Sr2IrPtO6 (space group P-3m1)
functional: MACE-MPA-0 (machine-learned potential)
frequency of the lowest Γ-point optical mode (negative values denote imaginary frequencies): -81.26 cm-1

Bi2LuY (space group P4/mmm), on the lattice of YUBi2
functional: GGA-PBEsol
average nearest-neighbor distance: 3.112 Å
avg. NN distance at the Lu site (6 neighbors): 3.119 Å

MoCs2Cl4IBr (space group I4mm)
functional: GGA-PBEsol
formation energy: -1.39 eV atom⁻¹

Pt2CoFe9 (space group C2/m)
functional: WC
remark: doubtful: it includes the strain energy of another functional's geometry
formation energy: -0.04 eV atom⁻¹

Lu2Si2Se7 (space group C2/m)
functional: r²SCAN
cell volume per atom: 27.6 Å³/atom

PbSr5S6 (space group P-31m)
functional: GGA-PBEsol
formation energy: -1.82 eV atom⁻¹

ZrBiLaCaO6 (space group R3), on the lattice of SrLaBiZrO6
functional: HSE06
calculated band gap E_g: 4.73 eV

NbZrN (space group P4/nmm)
functional: LDA
electronic density of states near the Fermi level (within about 0.2 eV): 0.480 states/eV per atom

MgV2O4 (space group I41/amd), at 2.5 GPa
functional: BLYP
net magnetization: 0.00 Bohr magnetons per atom

Ba4ZrAgO8 (space group Cmmm)
functional: SevenNet-0 (machine-learned potential)
K_0: 87 GPa

Ir2FeMo (space group P4/mmm)
functional: MACE-MPA-0 (machine-learned potential)
G_H: 177.3 GPa
Young's modulus (Voigt–Reuss–Hill average): 441.7 GPa
C11: 471.8 GPa
C12: 201.8 GPa
C13: 191.3 GPa
C33: 495.7 GPa

V12GeAs3 (space group Fm-3)
functional: PET-MAD-S 1.6 (machine-learned potential)
cell volume per atom: 13.1 Å³/atom

ordered NaIn0.5Al0.5Te2 (space group I-4)
functional: vdW-DF3-opt2
reciprocal of the direction-averaged inverse hole effective mass: 0.442 m0

CS14 (space group R-3m), at 1.5 GPa
functional: PET-OMat-S+D3(BJ) (machine-learned potential)
cell volume per atom: 22.6 Å³/atom
experimental value: CS14 (R-3m) at ambient pressure: volume = 25.30 Å³/atom (diffraction)

InAuZr (space group P-43m)
functional: r²SCAN
electronic density of states near the Fermi level (within about 0.4 eV): 0.730 states/eV per atom
ΔE relative to the F-43m configuration: 292.6 meV per atom

Ta3W3Mo2 (space group Cmm2)
functional: HSEsol
electronic density of states near the Fermi level (within about 0.2 eV): 0.522 states/eV per atom

BeZn2Se2Te (space group P3m1), +0.75% biaxial strain in the (10-10) plane
functional: HSE06
calculated E_g^dir: 1.575 eV
reciprocal of the direction-averaged inverse hole effective mass: 0.339 m0
strain energy E_s: 0.892 meV per atom
average of the two in-plane principal stresses (tension taken as positive): 0.892 GPa

ordered CsMgZn3As1.5P1.5 (space group C2), C2 order with 73% unlike pairs
functional: HSE06
a-axis lattice constant: 8.328 Å
lattice parameter b: 21.26 Å
cell length c: 5.947 Å
mass per unit volume: 4.520 g/cc
average nearest-neighbor distance: 2.631 Å
β (conventional cell): 134.4 deg

AgNi2Mg6 (space group P-3m1)
functional: optB86b-vdW
electronic density of states near the Fermi level (within about 0.2 eV): 0.458 states/eV per atom

ordered Ag2CdSi0.5Ge0.5Se2Te2 (space group C2)
functional: HSE06
cell volume per atom: 29.2 Å³/atom

PtMnLaGe2 (space group I-4m2), -3% biaxial strain in the (001) plane
functional: GGA-PBEsol
electronic density of states near the Fermi level (within about 0.4 eV): 0.749 states/eV per atom
maximum site-projected spin moment: 3.107 μ_B
strain energy E_s: 18.13 meV per atom
average of the two in-plane principal stresses (tension taken as positive): -4.907 GPa

Ga2V6C (space group P4/mmm)
functional: BEEF-vdW
formation energy: -0.28 eV atom⁻¹

WTa2N3 (space group P3), -4.5% biaxial strain in the (0001) plane, other dimensions held
functional: r²SCAN
electronic density of states near the Fermi level (within about 0.4 eV): 0.358 states/eV per atom
strain energy E_s: 123.2 meV per atom
average of the two in-plane principal stresses (tension taken as positive): -42.41 GPa

Ta4HfCN4 (space group R3m)
functional: MACE-MPA-0 (machine-learned potential)
formation energy: -1.09 eV atom⁻¹